- tetragonal Cd1 Hg1 Se2 [I-42d, #122]: HSE calculated widest gap near the Fermi level 0.631 eV, calculated gap between filled and empty levels 0.631 eV
- orthorhombic Ag2 Hg1 S2 Se2 Sn1 [Fmm2, #42], Si_Sn center, 1/4 substitution: HSE calculated widest gap near the Fermi level 0.783 eV, calculated gap between filled and empty levels 0.783 eV
- rhombohedral Mg3 Mo1 O6 [R-3, #148], Ta_Mo center (site 1 of 2), 1/4 substitution: HSE calculated widest gap near the Fermi level 3.530 eV, calculated gap between filled and empty levels 0.000 eV, net spin moment of the cell 1 μB, largest spin moment on one atom 0.102 μB
- triclinic Mg1 S7 Te1 Zn7 [P1, #1], Mg_Zn^{×} center (site 2 of 7), supercell size: 32 atoms: HSE calculated widest gap near the Fermi level 2.119 eV, calculated gap between filled and empty levels 2.119 eV
- In2Al2N3P [Pm], neutral P vacancy (next to 2 Al and 2 In), 32-atom cell: HSE calculated widest gap near the Fermi level 0.662 eV, calculated gap between filled and empty levels 0.000 eV
- monoclinic cobalt metagermanate (CoGeO3) [C2/c, #15]: CAM-B3LYP calculated widest gap near the Fermi level 6.306 eV, calculated gap between filled and empty levels 6.306 eV, largest spin moment on one atom 2.703 μB; vs measured: ordered moment = 2.86 μB (single crystal, for Co, 3 K, single-crystal neutron diffraction)
- trigonal Hf2 Pt1 S4 Se2 [P3m1, #156]: vdW-DF2 calculated widest gap near the Fermi level 0.542 eV, calculated gap between filled and empty levels 0.542 eV
- MgCd6ZnS8 [P-42m]: HSE calculated widest gap near the Fermi level 2.513 eV, calculated gap between filled and empty levels 2.513 eV